Computed values

According to HSE03, Cd3Zn3C2Te2 (Cmm2) has a computed band gap of 0.00 eV.
According to RPBE, BaSrF4 (barium strontium fluoride) (P4/nmm) has a computed band gap of 7.17 eV.
At the DFT (r2SCAN) level, Be2Zn3S4Se (R3m) shows a computed band gap of 2.69 eV.
At the PBE0 level, thallium lead iodide (Pm-3m) (on the lattice of CsPbI3) shows a computed band gap of 2.70 eV. As measured, unstrained TlPbI3 (Cmcm) has a band gap of 2.23 eV (powder, 295 K, diffuse reflectance).